* MoMn2O6 (P-1): r2SCAN+U enthalpy of formation -1.93 eV atom⁻¹
* Sc2CuO4 (I4_1/amd): r2SCAN enthalpy of formation -2.80 eV atom⁻¹
* chalcopyrite copper gallium diselenide: r2SCAN+rVV10 mass per unit volume 5.62 g/cc, energy above the lowest-energy combination of other phases -39 meV atom⁻¹, cohesive energy of the solid 3.70 eV atom⁻¹; vs lab value: density 5.56 g/cm³ (chalcopyrite), cohesive energy 3.456 eV per atom (mass spectrometry)
* Hg3O2BF4I2 (P2_1/c): r2SCAN+rVV10 energy lowering from the trial's own spin structure to the most stable one found, whether collinear or non-collinear 0.0 meV per magnetic atom, energy lowering due to spin noncollinearity with the structure frozen 0.0 meV per magnetic atom, noncollinear (NCL) energy gain ΔE vs. the lowest collinear (CL) state 0.0 meV per magnetic atom, stabilisation energy of non-coplanar magnetic order with respect to the lowest-energy planar or collinear order 0.0 meV per magnetic atom, stabilisation of the most favourable collinear or non-collinear magnetic structure with respect to FM 4 meV per magnetic atom, μ₀M (noncollinearity allowed) 0.00 T
* MoYb2N4 (I4/mmm): r2SCAN mass per unit volume 9.23 g/cc, energy above the lowest-energy combination of other phases 232 meV atom⁻¹, cohesive energy of the solid 5.01 eV atom⁻¹, density of states at the Fermi energy 0.52 per eV per atom
* Ni2FeRe (C2/m): r2SCAN (remark: the magnetic order is undecided) maximum on-site magnetic moment 3.25 Bohr magnetons, μ_0M 1.01 T, abs(P(E_F)) 43 %, energy of the lowest non-ferromagnetic order relative to the ferromagnetic state 0.0 meV per magnetic atom
* magnesium arsenide (P4_2/nmc): r2SCAN mean atomic volume 23.9 Å³ per atom; vs lab value: Mg3As2 (Pn-3m): volume 22.70 Å³/atom (diffraction)
* TiFeLa2AsN3 (103) surface (P4/nmm): r2SCAN γ_surf 1.20 J/m²
* Sn2Ba3 (P4_32_12): r2SCAN calculated E_g^dir 0.78 eV
* Sn3Si (P-3): r2SCAN mass per unit volume 5.13 g/cc, energy above the lowest-energy combination of other phases 68 meV atom⁻¹, cohesive energy of the solid 3.54 eV atom⁻¹, density of states at the Fermi energy 0.13 per eV per atom
* BaB2C4 (Cmcm): r2SCAN+rVV10 enthalpy of formation -0.29 eV atom⁻¹
* In4LiAs3 (R-3m), start: HSE06: G0W0 from HSE06 with spin-orbit coupling G0W0 class margin 0.16 eV, E_inv (G0W0, negative for inverted bands) -0.16 eV, lasting inversion energy E_inv at the G_0W_0 level -0.16 eV
* platinum(III) oxide (Cmc2_1): r2SCAN magnetization M 0.00 μB/atom
* Co3Cr2H6 (C2/m): r2SCAN mean atomic volume 6.8 Å³ per atom
* CuLuSrTe3 (Cmcm): r2SCAN+rVV10 K_0 45 GPa
* GaBa2Se3 (P-1): r2SCAN calculated E_g^dir 2.39 eV
* orthorhombic NiGe (Pnma), (210) surface, no spin: r2SCAN work function 4.97 eV
* Ga2Mo4Ti (R-3m): r2SCAN enthalpy of formation 0.05 eV atom⁻¹
* V2RuO6 (P-1): r2SCAN+U magnetization M 0.21 μB/atom
* Ag3ScSb2 (P-3m1): r2SCAN+rVV10 enthalpy of formation -0.26 eV atom⁻¹
* Li4Fe4GeAs3 (P4mm): r2SCAN mean atomic volume 15.4 Å³ per atom
* Sr2C3 (C2/m): r2SCAN+rVV10 magnetization M 0.00 μB/atom
* CuPa2C2 (I4/mmm): r2SCAN calculated band gap 0.00 eV
* FeMnF6 (C2/c), element: Mn: r2SCAN+U+V (U and V by linear response) r2SCAN+U+V max. site moment 4.09 Bohr magnetons
* Al6Fe4MnCd4S20 (R-3m): r2SCAN calculated band gap 0.09 eV
* Tc4CN (P-6m2): r2SCAN magnetization M 0.00 μB/atom
* MgGeO3 (R3c): r2SCAN magnetization M 0.00 μB/atom
* MgNiZrO4 (P2): r2SCAN+U (remark: the magnetic order is undecided) magnetization M 0.06 μB/atom
* silicon dicarbodiimide (Pn-3m): HSE06 calculated E_g^dir 5.56 eV
* LiCrTc2O6 (R3): r2SCAN+U K_0 150 GPa
* K4PbO3(O2) (P-1): r2SCAN mass per unit volume 3.72 g/cc, energy above the lowest-energy combination of other phases 68 meV atom⁻¹, cohesive energy of the solid 3.29 eV atom⁻¹
* Mo7C2 (P21/c): r2SCAN mean atomic volume 13.5 Å³ per atom